First-principles data

r²SCAN gives a (111) slab of cubic Ru3Ge4As3 (Im-3m, #229) a surface energy of 1.2 J m⁻².

r²SCAN+U gives rhombohedral FeAl3O6 (R3, #146) (remark: the magnetic order is undecided) a magnetic moment per atom of 0.5 μ_B/atom.

r²SCAN+DMFT at 600 K, paramagnetic, with an assumed rate for phonons predicts that tetragonal SrLaTiO4 (I4mm, #107) (double counting: following, bands: r2scan, kelvin: 600) (remark: with mostly assumed scattering) has a paramagnetic-state electrical resistivity at 600 K from dynamical mean-field theory of 179 micro-ohm cm.

r²SCAN predicts that CuAu-ordered Ga0.5Al0.5As (P-4m2, #115) has a G of 46 GPa and a Young's modulus E of 115 GPa.

r²SCAN gives a (001) slab of orthorhombic InSbO3 (Pnma, #62) a surface energy of 0.3 J m⁻².

r²SCAN predicts that a (110) slab of tetragonal PbNd2S4 (I-42d, #122) has a surface energy of 0.6 J m⁻².

HSE gives orthorhombic HfSnO4 (Cmmm, #65) (temperature: 300, grain: 20) a κ_L along the highest-κ_L direction (BTE, HSE06, 300 K) of 47.85 W/(m K), a Tr(κ_L)/3 of the isotope-pure crystal at room temperature from the phonon Boltzmann equation with HSE06 of 34.32 W/(m K), a relative contribution of four-phonon processes to the scattering of heat-carrying modes at room temperature, from the Boltzmann transport equation with HSE06 of 3.5 %, a thermal-conductivity-weighted median phonon mean free path at room temperature from HSE06 BTE calculations of 77.4 nm, an a-axis lattice thermal conductivity at room temperature (BTE, HSE06) of 25.49 W/(m K) and a lattice contribution to the thermal conductivity along b at room temperature (Boltzmann transport, HSE06 hybrid functional) of 27.70 W/(m K).

r²SCAN+rVV10 with independent particles and HSE06's gap, at long wavelengths gives LiZn3AlO8H8Br4Cl2 (P1) a Δn(ω→0) in the IPA of 0.877 and a zero-frequency IPA refractive index n(0) of 1.98.

r²SCAN gives triclinic SiB8O8F12 (P1, #1) a volume per atom of 13 A^3/atom.

r²SCAN predicts that orthorhombic PtO2 (Pnma, #62) has a volume per atom of 12 A^3/atom.

an optimally tuned hybrid with spin-orbit coupling gives CdZn3Te4 (I-42m) a theoretical bandgap energy of 2.1 eV.

r²SCAN+U predicts that double perovskite Tl2NiMnO6 has a bulk modulus B of 179 GPa.

r²SCAN predicts that tetragonal Ni4O5 (I4/m, #87) has a bulk modulus B of 157 GPa.

r²SCAN predicts that rhombohedral Zr3B4N (R-3m, #166) has a bulk modulus B of 247 GPa.

r²SCAN0, of the electrons alone, at long wavelengths gives orthorhombic Rb2HfO3 (Cmcm, #63) a birefringence Δn of 0.064 and an index of refraction (n) of 1.673.

r²SCAN0 predicts that triclinic CsScHf7O16 (P1, #1) has a theoretical bandgap energy of 7.4 eV.

GW (G0W0@r²SCAN) gives monoclinic ThHf3Zr4TeS23 (Pm, #6) (start: r²SCAN) a theoretical bandgap energy of 1.2 eV.

DD-RSH-CAM predicts that orthorhombic CaScO(BO3) (Pnma, #62) has a theoretical DD-RSH-CAM minimum direct gap minus fundamental gap of 0.00 eV.

r²SCAN predicts that the (102) surface of Cs5ScWO4(BO3)2 (P21) has a surface energy of 0.2 J m⁻².

strained cells' stresses (r²SCAN) predicts that Ca6CBi2 (Fm-3m) (temperature: 900, bands: hse06, carriers: holes, doping: 19) has a longitudinal elastic stiffness given to AMSET of 76 GPa.

r²SCAN+rVV10 gives rhombohedral ZnGe2Se (R3m, #160) a G of 41 GPa and a Young's modulus E of 103 GPa.

HSE gives orthorhombic Sr2SnO4 (Cmce, #64) a theoretical bandgap energy of 4.6 eV. Measurements on Sr2SnO4 (Cmce) find an optical gap of 4.6 eV (roughly, at an unstated temperature, by optical absorption).

r²SCAN+rVV10 predicts that monoclinic ordered Mg0.75Zn0.25Sb (P21, #4) has a ΔE_f of -0.3 eV per atom.

r²SCAN gives HfP2O6 (P21) a bulk modulus B of 55 GPa.

G0W0@r²SCAN (with r²SCAN's spin-orbit coupling added) gives cubic K2Sn2O3 (I213, #199) a theoretical lowest direct G₀W₀ quasiparticle gap including SOC of 2.39 eV and a theoretical G₀W₀+SOC gap difference E_g(direct) − E_g(fundamental) of 0.03 eV.

HSE06+D3 gives ZrI2 (P63/mmc) a theoretical minimum direct band gap of 1.42 eV, a density of 6.74 g/cm3 and a formation energy with respect to competing phases of -84 meV/atom. As measured, ZrI2 (α (β-MoTe2 type), P21/m) has a band gap of 0.1 eV (approximate, electrical).

r²SCAN predicts that the (101) surface of Li14Mg4Cd2ZnSi7Te28 (I-4) (remark: perhaps lowered by a distortion) has a surface energy of 0.4 J m⁻².

BEEF-vdW predicts that orthorhombic Ga2BiSb2 (Cmc21, #36) has a magnetic moment per atom of 0.0 μ_B/atom.

r²SCAN gives YFeB2 (Pnma) a density of 5.84 g/cm3, a formation energy with respect to competing phases of 61 meV/atom, an atomisation energy per atom of 5.71 eV per atom and a D(E_F) of 0.27 per eV per atom.

r²SCAN, quasi-harmonic to first order predicts that hexagonal LaNiAsO6 (P-6c2, #188) has a mean linear thermal expansion coefficient at room temperature from r2SCAN of 4.3 10⁻⁶/K, a linear thermal expansivity α averaged from 300 K to 1000 K using the r2SCAN meta-GGA of 5.7 10⁻⁶/K, a thermodynamic Gruneisen parameter γ_th at room temperature from the r2SCAN meta-GGA of 0.84 and a r2SCAN thermal pressure coefficient at room temperature of 2.07 MPa/K.

r²SCAN+rVV10 predicts that trigonal TlAs2O6 (P-31m, #162) has a magnetic moment per atom of 0.0 μ_B/atom.

r²SCAN+D4 predicts that rhombohedral Bi2CdS4 (R-3m, #166) has a density of 6.37 g/cm3.